DFT results

At the hybrid DFT (HSE06) level, TiSiC₂ in P4̄m2, #115 ([110] axis strained by -1.5%, remaining dimensions unchanged) shows a calculated electronic band gap of 1.60 eV.

At the DFT (PBEsol) level, Li2LaBiTe4 in P2/m (on the lattice of Li2YBiTe4) shows a lowest optical phonon frequency at Γ (imaginary shown as negative) of 32.29 1/cm, an average ε_∞ of 13.07 and an isotropically averaged refractive index n(λ → ∞) of 3.616.

According to r2SCAN+D3(BJ), HfW3Se7Te in P3m1 has an electronic density of states near the Fermi level (within about 0.4 eV) of 0.133 states/eV per atom.

According to hybrid DFT (HSE06), B2 CoZr in Pm-3m (remark: not the ground state) has an electronic density of states near the Fermi level (within about 0.2 eV) of 0.352 states/eV per atom, a spin polarization near E_F of 42.94 % and a highest spin magnetic moment among all atomic sites of 1.768 Bohr magnetons.

According to DFT (r2SCAN), Sr₂ScAlO₆ in Fm3̄m, #225 (using the Sr₂TiAlO₆ cell parameters) has a mean nearest-neighbour (NN) spacing of 2.030 angstrom and an average nearest-neighbor distance at the 6-coordinate Sc site of 2.023 angstrom.

According to DFT (r2SCAN), Ba₄Pd₄Te₃Se in Imm2, #44 has a ρ of 6.978 g/cm³, a mean nearest-neighbour (NN) spacing of 2.932 angstrom, an a of 4.680 angstrom, a cell length b of 18.02 angstrom, a cell parameter along the c axis of 8.108 angstrom and a mean separation ⟨d⟩ between tellurium and its 3 closest neighbors of 2.715 angstrom.

At the DFT (r2SCAN) level, CuScSiTe₄ in I4̄, #82 (remark: without LO-TO splitting) shows a maximum zone-center phonon frequency (no LO-TO splitting) of 345 1/cm.

At the DFT (r2SCAN) level, B₄AsP₃ in P4̄3m, #215 shows a harmonic average of the effective mass of holes over crystal directions of 0.260 m₀, a G_Hill of 164.3 GPa, a polycrystalline Young's modulus (Hill) of 369.0 GPa, a highest zone-center phonon frequency of the computed cell of 796.4 1/cm, a mixing enthalpy with respect to F4̄3m BP and F4̄3m BAs of 12.43 meV per atom and an isotropic Poisson ratio (VRH) of 0.123.

At the SevenNet-l3i5+D3(BJ) (machine-learned potential) level, CaSn2N2 in R-3m (remark: doubtful: it relaxed to a cell whose proportions differ from the given one's by over 8%) shows a bulk modulus B_0 of 90 GPa.

At the BEEF-vdW level, Ag2HfP2 in P-3m1 shows an electronic density of states near the Fermi level (within about 0.2 eV) of 0.079 states/eV per atom.

At the vdW-DF-cx level, Hf₂Mo in I4/mmm, #139 (using the Nb₂Mo cell parameters) shows an electronic density of states near the Fermi level (within about 0.2 eV) of 1.335 states/eV per atom and an average v_F of 3.683 10⁵ m/s.

According to rev-vdW-DF2, SrMo₂Ge₂C in P4/mmm, #123 has an electronic density of states near the Fermi level (within about 0.4 eV) of 0.490 states/eV per atom.

At the DFT (r2SCAN) level, LaIr₂In₂ in I4/mmm, #139 shows an electronic density of states near the Fermi level (within about 0.2 eV) of 0.498 states/eV per atom, a polarization-averaged intraband plasma energy of 4.033 eV, a Drude ħω_p (ab-plane component) of 3.364 eV, a free-carrier plasma energy in the c direction of 5.116 eV, an orientation-averaged ρλ product of 18.03 10⁻¹⁶ Ω m² and a resistivity–mean free path product in the basal plane of 23.81 10⁻¹⁶ Ω m².

Measurements on unstrained AgF (Fm-3m) find a volume of 14.89 Å³/atom (diffraction). At the PET-OMat-S (machine-learned potential) level, AgF in P63/mmc (-2.4% biaxial strain in the (0001) plane) shows a V/N of 14.8 Å³ per atom.

According to MACE-MPA-0 (machine-learned potential), Sr₂AgAs in Fm3̄m, #225 has a longitudinal wave speed c_L in a polycrystal of 3.216 km/s, a polycrystalline transverse sound velocity of 1.815 km/s and a Debye temperature from elastic constants of 195.5 K.

At the hybrid DFT (HSE06) level, LaNiB₂ in Amm2, #38 shows a bulk modulus B_0 of 119 GPa.

According to DFT (LDA), Hf6Mn3NiIr2 in Immm has an electronic density of states near the Fermi level (within about 0.4 eV) of 0.609 states/eV per atom and a highest spin magnetic moment among all atomic sites of 0.000 Bohr magnetons.

At the DFT (r2SCAN) level, AuIrS₂ in R3̄m, #166 (using the AgIrS₂ cell parameters) shows a mean nearest-neighbour (NN) spacing of 2.362 angstrom and an average nearest-neighbor distance at the 2-coordinate Au site of 2.354 angstrom.

At the DFT (PBEsol) level, Y₄Al₃N₇ in R3m, #160 shows a ρ of 5.400 g/cm³, a mean nearest-neighbour (NN) spacing of 2.248 angstrom, an a of 3.226 angstrom, a cell parameter along the c axis of 54.70 angstrom and an average nearest-neighbor distance at the 6-coordinate Y site of 2.354 angstrom.

According to r2SCAN+D3(BJ)+SOC, MgBeZn4Se2Te4 in Cm has a harmonic average of the effective mass of holes over crystal directions of 0.289 m₀ and a mixing enthalpy with respect to Imm2 BeZn₂SeTe₂ and Imm2 MgZn₂SeTe₂ of 3.160 meV per atom.

At the DFT (PBEsol) level, Pb₂LaNbO₆ in I4/m, #87 (remark: without LO-TO splitting) shows a maximum zone-center phonon frequency (no LO-TO splitting) of 761 1/cm.

According to DFT (r2SCAN), BeCdSn₂Sb₄ in I4̄, #82 has a formation enthalpy of -0.04 eV per atom.

According to DFT (PBEsol), In₂CoNiSb₂ in R3m, #160 (-0.5% isotropic strain within the (101̄0) plane) has a lowest optical phonon frequency at Γ (imaginary shown as negative) of 75.70 1/cm.

According to rigid-ion Morse (force field), Mg₃Zn₂O₅ in R3̄m, #166 has a G_Hill of 105.4 GPa, a polycrystalline Young's modulus (Hill) of 263.8 GPa, a second-order elastic constant C11 of 320.4 GPa, a second-order elastic constant C12 of 107.7 GPa, a second-order elastic constant C13 of 101.9 GPa and a second-order elastic constant C33 of 326.5 GPa.

According to TPSS, CuGaAl in I4mm, #107 has a calculated electronic band gap of 0.00 eV.

At the r2SCAN+D3(BJ) level, Sr₃Al₂As₄ in C2/c, #15 shows a calculated direct gap E_g,dir of 1.509 eV.

At the DFT (LDA) level, Cs₂AuAs in Cmcm, #63 (-0.75% isotropic strain within the (001) plane) (remark: doubtful: it relaxed to a cell whose proportions differ from the given one's by over 8%) shows a V/N of 31.7 Å³ per atom.

According to DFT (r2SCAN), Ga₄Al₂NSb₅ in P3m1, #156 has a ρ of 5.039 g/cm³, a mean nearest-neighbour (NN) spacing of 2.487 angstrom, an a of 4.207 angstrom, a cell parameter along the c axis of 20.54 angstrom and an average nearest-neighbor distance at the 4-coordinate N site of 2.330 angstrom.

According to hybrid DFT (HSE06), CdMg₂Se₂Te in Cmc2₁, #36 has a calculated electronic band gap of 2.78 eV.

According to DFT (PBEsol), Sn2Ge3 in R3m has a V/N of 27.5 Å³ per atom.

According to DFT (r2SCAN), Ba2Pt3 in R-3m has a formation enthalpy of -0.81 eV per atom.

At the r2SCAN+D3(BJ) level, Cl₃F in Cmc2₁, #36 shows a V/N of 24.1 Å³ per atom.